First-principles data

GGA-PBEsol run on Cr2FeCoO6 (R3) finished: highest spin magnetic moment among all atomic sites = 3.410 Bohr magnetons
GGA-PBEsol run on CdZnTi2O6 (R3), Ga substituting for Zn, 1 in 4 finished: highest spin magnetic moment among all atomic sites = 0.107 Bohr magnetons
GGA-PBEsol run on Cr2O3 (R-3c) finished: highest spin magnetic moment among all atomic sites = 2.132 Bohr magnetons [experiment: ordered moment = 2.76 μB (for Cr, extrapolated to 0 K)]
PW91 run on GdLi(110) (Pm-3m), 5.2-Å-thick slab finished: highest spin magnetic moment among all atomic sites = 7.989 Bohr magnetons
GGA-PBEsol run on AuBe5-type ZrNi5 (F-43m), Ag substituting for Ni (16-fold site), 5% Ag finished: highest spin magnetic moment among all atomic sites = 0.089 Bohr magnetons
PBE+D3 run on ordered In0.5Ga0.5As (P3m1), In_{As}× (next to 3 Ga and 1 In), 36-atom simulation cell finished: highest spin magnetic moment among all atomic sites = 0.000 Bohr magnetons
HSE run on FeNiI2Br2, sheet finished: highest spin magnetic moment among all atomic sites = 3.578 Bohr magnetons
GGA-PBE run on PrH3O3 (P63/m), (0001) surface, 3.7 Å film finished: highest spin magnetic moment among all atomic sites = 1.896 Bohr magnetons
GGA-PBEsol run on VCrCl6, free-standing 2D crystal finished: highest spin magnetic moment among all atomic sites = 2.862 Bohr magnetons
GGA-PBE run on TiO2 (titanium dioxide), film with its surfaces parallel to the (110) planes, ~10 Å thick, outermost O replaced by S finished: highest spin magnetic moment among all atomic sites = 0.264 Bohr magnetons
RPBE run on LiCrSSe (R3m) finished: highest spin magnetic moment among all atomic sites = 2.973 Bohr magnetons
GGA-PBE run on Li4CuCoO4 (P2/m), Cu_{Co}×, 40-atom simulation cell finished: highest spin magnetic moment among all atomic sites = 1.062 Bohr magnetons
DFT-LDA run on CdCr2S4 (cadmium chromium sulfide) (I41/amd) (remark: doubtful: the moment doesn't fit the electron count, so bands are partly filled on this k-mesh) finished: highest spin magnetic moment among all atomic sites = 2.651 Bohr magnetons [experiment: CdCr2S4 (normal cubic spinel, Fd-3m): ordered moment = 3 μB (single crystal, for Cr, 2 K, SQUID magnetometry)]
GGA-PBE run on CdCl2-type nickel(II) chloride, free-standing 2D crystal, N = 4 layers finished: highest spin magnetic moment among all atomic sites = 1.476 Bohr magnetons
r²SCAN run on GaAl2BAs4 (Cm), neutral Al vacancy (site 2 of 2), 32-atom cell finished: highest spin magnetic moment among all atomic sites = 0.320 Bohr magnetons
GGA-PBEsol run on ZrVF6 (I4/mmm) finished: highest spin magnetic moment among all atomic sites = 2.071 Bohr magnetons